{"compound": "AlB2-type zirconium diboride", "method": "r²SCAN+rVV10", "volume [Å³ per atom]": 10.3, "measured": "volume = 10.18 Å³/atom (diffraction)"}